crystal	space group	system	expt.	functional	calculated E$_{gap}$ [eV]
NiPtOCl2	C2/c	-	-	GGA-PBEsol	0.34
hexagonal Mn5Ge3	P63/mcm	+2.4% biaxial strain in the (0001) plane	unstrained Mn5Ge3 (P63/mcm): band gap = 0 eV (metallic, no gap)	TM	0.00